- CaRhNi (Imma): r2SCAN+rVV10 DOS within ~0.2 eV of EF 0.685 states/eV per atom
- In3P2As (C222): PBEsol bulk modulus B0 63 GPa
- Mg4CdZnO6 (P-3m1): M06-HF theoretical bandgap 11.64 eV
- stannite-type Cu2ZnSiS4: vdW-DF2 (remark: without LO-TO splitting) highest-frequency Γ mode without LO–TO splitting 440 cm-1
- Pt3Pb (Pm-3m), on the lattice of Pt3Al: PET-MAD-S 1.6 (machine-learned potential) (remark: without LO-TO splitting) highest-frequency Γ mode without LO–TO splitting 224 cm-1
- PbMgSSe (C2/m): SevenNet-0 (machine-learned potential) bulk modulus B0 56 GPa
- AlCl2I (C2/m): MACE-MPA-0+D3(BJ) (machine-learned potential) mean atomic volume 34.0 Å3/atom
- AlN (Fm-3m), -0.5% biaxial strain in the (001) plane: HSE06 theoretical lowest direct bandgap 7.381 eV [experimental value: AlN (F-43m): smallest direct gap = 5.93 eV (film, spectroscopic ellipsometry)]